Simulation summary

When a (11$\bar{2}$0)-oriented AlGaNP surface (space group P3m1) (7.1 Å thin film) is calculated with GGA-PBE, the ionization energy is 5.39 eV.
We ran PET-MAD-S 1.6 (machine-learned potential) on Sc$_{2}$Sr$_{3}$S$_{6}$ (space group I4/mmm) and found that its bulk modulus is 53 GPa.
When a free-standing 2D crystal of ordered WSe$_{1.5}$S$_{0.5}$ (space group Cm) (2-layer-thick film) is calculated with GLLB-SC (remark: doubtful), the mean electron effective mass is 0.51 m_e.
When γ-Fe$_{2}$SiO$_{4}$ (space group Fd$\bar{3}$m) is calculated with DFT-LDA, the lattice constant a is 8.082 Å, the density is 5.128 g/cm³, the mean distance to the nearest neighbour is 1.770 Å and the mean distance from Si to its 4 nearest neighbours is 1.646 Å. As measured, it has a = 8.231 Å (ahrensite) and a density of 4.85 g/cm³ (spinel).
We ran r²SCAN on a free-standing 2D crystal of TiZnAs$_{2}$S$_{8}$ (space group C2) (2-layer-thick film) and found that its ionization energy is 6.17 eV.
When a neutral Sb-site vacancy (site 2 of 3) in ScSb$_{3}$Se$_{4}$Te$_{2}$ (space group Cm) (30-atom supercell) is calculated with PBE+D3(BJ) (remark: doubtful), the net spin moment of the cell is 0.011 μB and the largest spin moment on one atom is 0.001 μB.
When the (110) surface of tetragonal WSi2 (space group I4/mmm) (9.1 Å film) is calculated with MACE-MPA-0 (machine-learned potential), the surface energy is 2.01 J/m2.
We ran GGA-PBE on Sr2Pb3 (space group P4/mbm) and found that its formation energy is -0.46 eV/atom.
We ran GGA-PBE on Ni$_{4}$P$_{2}$SbAsS$_{4}$ (space group P1) and found that its mean distance from Sb to its 4 nearest neighbours is 2.486 Å.
When a (001)-oriented FeB-type TiSi surface (5.0 Å thin film) is calculated with WC (remark: doubtful: it includes the strain energy of another functional's geometry), the surface energy is 2.69 J/m2.
When Al$_{6}$Co (space group C2/m) is calculated with EAM (force field) (remark: without LO-TO splitting), the highest zone-center phonon frequency is 337 cm-1.
When F substituting for C in a sheet of C (under +3.2% of biaxial strain in its plane, 1 in 32) is calculated with GGA-PBE, the ionization energy is 4.88 eV.
When a (001)-oriented orthorhombic perovskite ScLaO$_{3}$ surface (8.5 Å thin film) is calculated with r2SCAN+D3(BJ)-ATM, the electron affinity is 1.88 eV.
We ran GGA-PBEsol on a (110)-oriented ordered Ge$_{0.5}$Si$_{0.5}$O$_{2}$ surface (space group I4$_{1}$md) (6.5 Å thin film) and found that its ionization energy is 8.49 eV.
When a (001)-oriented KSbS$_{2}$ surface (space group C2/c) (5.8 Å thin film) is calculated with PBE0@PBE, the ionization energy is 5.69 eV.
We ran GGA-PBEsol on the (010) surface of NbWO4 (space group Cmmm) (7.0 Å film) and found that its mean distance to the nearest neighbour is 1.948 Å, its distance between the film's outermost nuclei is 6.880 Å and its shortest distance between two atoms is 1.883 Å.
We ran GGA-PBEsol on Fe$_{2}$B (space group I4/mcm) and found that its density of states within about 0.4 eV of the Fermi level is 0.867 states/eV per atom, its spin polarisation near the Fermi level is -6.17 % and its largest spin moment on one atom is 1.649 μB. Experiment gives it an ordered moment of 1.9 μB (tetragonal CuAl2-type, for Fe).
We ran GGA-PBEsol on a neutral Ge vacancy (site 3 of 7) in PbGe7 (space group P3m1) (32-atom cell) (remark: doubtful) and found that its density of states within about 0.4 eV of the Fermi level is 0.234 states/eV per atom.
When a (110)-oriented TaTiSi$_{4}$ surface (space group F222) (6.3 Å thin film) is calculated with GGA-PBEsol, the work function is 4.05 eV.
We ran GGA-PBE on a neutral Ga-site vacancy in Al$_{2}$GaNAs$_{2}$ (space group Imm2) (30-atom supercell) and found that its density of states within about 0.4 eV of the Fermi level is 0.136 states/eV per atom.
We ran GGA-PBEsol on a (010)-oriented ordered Ta$_{0.5}$Nb$_{0.5}$As$_{0.5}$P$_{0.5}$ surface (space group Imm2) (8.5 Å thin film) and found that its surface energy is 2.83 J/m2.
We ran GGA-PBEsol on Li at the Zn position in Co$_{2}$ZnS$_{4}$ (space group I4$_{1}$/amd) (1 of 4 replaced) and found that its substitution energy is -0.30 eV.
When a neutral O vacancy in NiO (space group Fm-3m) (32-atom cell) is calculated with GGA-PBE (remark: doubtful), the mean outward shift of the defect site's first shell of neighbours is -0.162 Å and the largest shift of a host atom is 0.162 Å.
We ran MACE-MPA-0 (machine-learned potential) on a (001)-oriented NiPdSi$_{2}$ surface (space group P2$_{1}$/m) (17.5 Å thin film) and found that its surface energy is 1.56 J/m2.
We ran DFT-LDA on Bi at the Ge position in cubic pyrochlore Y$_{2}$Ge$_{2}$O$_{7}$ (1 of 8 replaced) and found that its calculated widest gap near the Fermi level is 1.321 eV and its calculated gap between filled and empty levels is 0.000 eV.
We ran GGA-PBEsol on TaScC$_{2}$ (space group R$\bar{3}$m) and found that its density of states within about 0.4 eV of the Fermi level is 0.160 states/eV per atom.
When a (010)-oriented ordered ZnS$_{0.4}$Se$_{0.4}$Te$_{0.2}$ surface (space group Imm2) (8.0 Å thin film) is calculated with GGA-PBEsol, the mean distance to the nearest neighbour is 2.358 Å, the distance between the film's outermost nuclei is 6.867 Å and the shortest distance between two atoms is 2.259 Å.
We ran r²SCAN on SnLa$_{2}$ (space group P6$_{3}$/mmc) and found that its volume is 32.2 Å³/atom.
When a neutral Se interstitial in Zn3SeTe2 (space group P3m1) (24-atom cell, from the pure elements) is calculated with r²SCAN, the formation energy is 1.82 eV.
We ran rev-vdW-DF2 on CuFeCl4 (space group C2/m) and found that its lattice constant a is 11.60 Å, its lattice constant b is 3.437 Å, its lattice constant c is 6.308 Å, its density is 3.479 g/cm³, its mean distance to the nearest neighbour is 2.396 Å and its β of the conventional cell is 97.55 °.
When the (11-20) surface of YSeH (space group P-6m2) (9.5 Å film) is calculated with LAK, the electron affinity is 2.97 eV.
When a (110)-oriented MgO surface (9.0 Å thin film) is calculated with GGA-PBE, the calculated band gap is 2.01 eV. As measured, bulk MgO (magnesia, Fm-3m) has a band gap of 7.8 eV.